Computed values

1. YSeF in R-3m: PBE0@PBE calculated minimum direct band gap 5.022 eV
2. calcite-type zinc carbonate, under 5 GPa pressure: GGA-PBEsol calculated minimum direct band gap 4.660 eV
3. SrMg2As2 in P-3m1, No. 164: HSEsol calculated minimum direct band gap 2.309 eV
4. rock-salt lithium fluoride, under 1.5 GPa pressure: r2SCAN meta-GGA calculated minimum direct band gap 10.80 eV [experiment: LiF (Fm-3m) at ambient pressure: band gap = 13.6 eV (direct, at zone centre)]
5. zinc-blende aluminum arsenide in F-43m, No. 216, under biaxial strain of +1.6% in the (111) plane: GW (G₀W₀@PBE) calculated minimum direct band gap 2.576 eV [experiment: unstrained AlAs (zincblende, F-43m): smallest direct gap = 2.95 eV (300 K)]
6. ZnO (zinc oxide) in F-43m, No. 216, +2% uniaxial deformation along [001], cell otherwise fixed: PBE0@PBE calculated minimum direct band gap 3.110 eV [experiment: unstrained ZnO (zinc blende, F-43m): band gap = 3.27 eV]
7. rock-salt scandium nitride: r2SCAN meta-GGA calculated minimum direct band gap 1.292 eV [experiment: smallest direct gap = 2.1 eV (rock-salt)]
8. Sc2AlN3 in I4/mmm, No. 139, +1.5% axial strain in the [001] direction: revPBE calculated minimum direct band gap 0.505 eV
9. fluorite calcium fluoride, under biaxial strain of -2% in the (001) plane: GGA-PBE calculated minimum direct band gap 7.436 eV [experiment: unstrained CaF2 (fluorite, Fm-3m): smallest direct gap = 11.7 eV (single crystal, Γ15-Γ1 interband transition, above exciton peak, reflection spectra)]
10. AlBN2 in P3m1, No. 156: DFT-LDA calculated minimum direct band gap 5.104 eV
11. rutile germanium dioxide in P4_2/mnm, No. 136, under biaxial strain of +3% in the (001) plane: GW (G₀W₀@PBE) calculated minimum direct band gap 3.392 eV [experiment: unstrained GeO2 (rutile, P42/mnm): band gap = 4.68 eV (10 K, optical absorption)]
12. hexagonal diamond silicon, +1.5% uniaxial deformation along [11-20], cell otherwise fixed: MS2 calculated minimum direct band gap 1.497 eV [experiment: unstrained Si (phase not stated): smallest direct gap = 3.4 eV (4.2 K, at the Γ point)]
13. wurtzite silicon carbide, -2.4% axial strain in the [0001] direction: WC calculated minimum direct band gap 3.701 eV [experiment: unstrained SiC (3C, F-43m): smallest direct gap = 6.0 eV (298 K)]
14. alpha-germanium telluride in R3m, No. 160, under 1 GPa pressure: SCAN calculated minimum direct band gap 0.384 eV
15. K2SrC2O6 in R-3m, No. 166: HSE06@PBE calculated minimum direct band gap 5.796 eV
16. LiScS2 in R-3m, No. 166: GW (G₀W₀@PBE) calculated minimum direct band gap 4.206 eV
17. BaAlGeH in P3m1, +2% biaxial strain in the (0001) plane, other dimensions held: LDA (VWN) calculated minimum direct band gap 0.969 eV
18. B3P2Sb in Imm2: DFT-LDA calculated minimum direct band gap 0.784 eV
19. rock-salt silver bromide in Fm-3m, No. 225, under 8 GPa pressure: GW (G₀W₀@PBE) calculated minimum direct band gap 4.168 eV [experiment: AgBr (phase not stated) at ambient pressure: smallest direct gap = 4.44 eV (4.2 K, exciton peak plus binding energy, optical absorption)]
20. Ga2AlSb3 in I-4m2, No. 119: HSE06@PBE calculated minimum direct band gap 1.019 eV
21. MgBe2N2 in P-3m1, No. 164, -1% axial strain in the [0001] direction: PBE0 calculated minimum direct band gap 7.381 eV
22. B1 sodium chloride, under biaxial strain of +1.5% in the (001) plane: GGA-PBEsol calculated minimum direct band gap 4.952 eV [experiment: unstrained NaCl (Fm-3m): band gap = 9.0 eV (approximate, optical absorption)]
23. GaBAs2 in R3m, No. 160, -1.5% axial strain in the [0001] direction: HSE06 hybrid DFT calculated minimum direct band gap 0.978 eV
24. rock-salt calcium selenide, under 6 GPa pressure: revPBE+D3(BJ) calculated minimum direct band gap 2.878 eV [experiment: CaSe (Fm-3m) at ambient pressure: smallest direct gap = 4.9 eV]